DFT results

Calculations on Pt2S2SeTe (#156) with PBE+D3(BJ) yield a mass per unit volume of 9.156 g/cm³, an average nearest-neighbor distance of 2.526 Å, an a-axis length of 3.570 Å, a unit cell dimension c of 21.72 Å and an average Pt-site bond length (6 nearest neighbors) of 2.547 Å.
With PBEsol, we obtain for ZrSi4C5 (P3m1) a mass per unit volume of 3.832 g/cm³, an average nearest-neighbor distance of 1.914 Å, an a-axis length of 3.165 Å, a unit cell dimension c of 13.17 Å and an average Zr-site bond length (4 nearest neighbors) of 2.116 Å.
With PBEsol, we obtain for CoZnO2 (#156) (P3m1 order with 17% unlike pairs) a mass per unit volume of 5.657 g/cm³, an average nearest-neighbor distance of 1.947 Å, an a-axis length of 3.187 Å and a unit cell dimension c of 15.65 Å.
With PBE, we obtain for Ir11Ni (#187) a mass per unit volume of 21.00 g/cm³, an average nearest-neighbor distance of 2.699 Å, an a-axis length of 2.737 Å, a unit cell dimension c of 26.48 Å and an average Ir-site bond length (12 nearest neighbors) of 2.731 Å.
With PBE, we obtain for Mn2PBr (#166) a mass per unit volume of 4.867 g/cm³, an average nearest-neighbor distance of 2.547 Å, an a-axis length of 3.749 Å, a unit cell dimension c of 18.56 Å and an average Br-site bond length (6 nearest neighbors) of 2.984 Å.
Calculations on perovskite rubidium manganese fluoride with PBEsol yield a mass per unit volume of 4.410 g/cm³, an average nearest-neighbor distance of 2.276 Å, an a-axis length of 4.204 Å and an average Rb-site bond length (12 nearest neighbors) of 2.973 Å. Experimentally, RbMnF3 (Pm-3m) has a density of 4.317 g/cm³ (cubic perovskite, 300 K, X-ray density) and a = 4.24 Å.
Calculations on AuCu9Ga2 (P3m1) with PBE (remark: doubtful) yield a mass per unit volume of 9.314 g/cm³.
With PBEsol, we obtain for WC-type tantalum carbide (#187) a mass per unit volume of 14.13 g/cm³, an average nearest-neighbor distance of 2.258 Å, an a-axis length of 3.025 Å, a unit cell dimension c of 2.863 Å and an average C-site bond length (6 nearest neighbors) of 2.258 Å. In the lab, TaC (face-centred cubic, Fm-3m) shows a density of 14.3 g/cm³.
With PBE, we obtain for Li2NiFeO4 (#119) a mass per unit volume of 4.674 g/cm³, an average nearest-neighbor distance of 1.938 Å, an a-axis length of 4.070 Å, a unit cell dimension c of 8.252 Å and an average Ni-site bond length (6 nearest neighbors) of 2.003 Å.
With r2SCAN, we obtain for TiPtP2Cl2 (#10) a mass per unit volume of 5.239 g/cm³, an average nearest-neighbor distance of 2.303 Å, an a-axis length of 5.738 Å, a unit cell dimension b of 3.772 Å, a unit cell dimension c of 6.183 Å and a lattice parameter β (conventional cell) of 117.1 °.
With PBEsol, we obtain for In4AlN3Sb2 (Cm) a mass per unit volume of 6.538 g/cm³, an average nearest-neighbor distance of 2.224 Å, an a-axis length of 23.21 Å, a unit cell dimension b of 3.277 Å, a unit cell dimension c of 5.279 Å and a lattice parameter β (conventional cell) of 102.5 °.
With PBE+D3(BJ), we obtain for Hf2Se3Te (#164) (P3m1 order with 12% unlike pairs) a mass per unit volume of 7.915 g/cm³, an average nearest-neighbor distance of 2.717 Å, an a-axis length of 3.745 Å and a unit cell dimension c of 24.93 Å.
Calculations on matlockite PbFCl (P4/nmm) with LDA yield a mass per unit volume of 7.621 g/cm³, an average nearest-neighbor distance of 2.667 Å, an a-axis length of 4.017 Å, a unit cell dimension c of 7.068 Å and an average Pb-site bond length (4 nearest neighbors) of 2.491 Å. When it is measured, the density is 7.05 g/cm³ (matlockite) and a = 4.106, c = 7.23 Å (matlockite, 299 K, X-ray diffraction).
With PBEsol, we obtain for cubic perovskite CsCaF3 (Pm-3m) (+2% biaxial strain in the (001) plane) a mass per unit volume of 4.103 g/cm³, an average nearest-neighbor distance of 2.442 Å, a distance from calcium to the closest atom in its first coordination shell of 2.222 Å, a distance from Ca to its farthest first-shell neighbor of 2.288 Å and an out-of-plane strain normal to (001) of -0.932 %.
Calculations on fluorite-type LaH2 (Fm-3m) (+0.75% uniaxial strain along [001]) with PBEsol yield a mass per unit volume of 5.333 g/cm³, an average nearest-neighbor distance of 2.424 Å, a distance from hydrogen to the closest atom in its first coordination shell of 2.424 Å, a distance from H to its farthest first-shell neighbor of 2.424 Å and an average strain perpendicular to the loading direction of -0.269 %. As measured, unstrained LaH2 (fcc, Fm-3m) has a density of 5.14 g/cm³.
With PBE, we obtain for LiAg2 (#227) (+2% biaxial strain in the (001) plane) a mass per unit volume of 6.124 g/cm³, an average nearest-neighbor distance of 2.898 Å, a distance from lithium to the closest atom in its first coordination shell of 3.185 Å, a distance from Li to its farthest first-shell neighbor of 3.399 Å and an out-of-plane strain normal to (001) of -2.404 %.